Computed values

[r²SCAN+U] Fe3O4 (space group No. 74): volume per atom = 10.7 A^3/atom; vs measured: Fe3O4 (Fd-3m): volume 10.56 Å³/atom (diffraction)
[r²SCAN+D4] Ag2S (space group No. 63): volume per atom = 21.2 A^3/atom; vs measured: Ag2S (P21/c): volume 18.90 Å³/atom (diffraction)
[DFT-r2SCAN] Ni2PbSc2 (space group No. 127): volume per atom = 17.4 A^3/atom
[r²SCAN+U+rVV10] Cl5Cs3Ni (space group No. 140): volume per atom = 33.2 A^3/atom
[r²SCAN+rVV10] double perovskite Ca2MnO6W: volume per atom = 11.8 A^3/atom
[DFT-r2SCAN] CrGa3Sc2 (space group No. 194): volume per atom = 17.2 A^3/atom
[r²SCAN+rVV10] AuBrCs2O2 (space group No. 63): volume per atom = 25.6 A^3/atom
[DFT-r2SCAN] Mn2NbSi2 (space group No. 139): volume per atom = 13.7 A^3/atom
[DFT-PBE] BiCsSn (space group No. 62): volume per atom = 45.1 A^3/atom
[DFT-r2SCAN] K2NbS3 (space group No. 12): volume per atom = 27.2 A^3/atom
[r²SCAN+rVV10] MnO3Pb (space group No. 13): volume per atom = 14.0 A^3/atom
[DFT-HSE06] chalcopyrite BeSiN2 (space group I-42d): volume per atom = 8.3 A^3/atom; vs measured: BeSiN2 (Pna21): volume 8.36 Å³/atom (diffraction)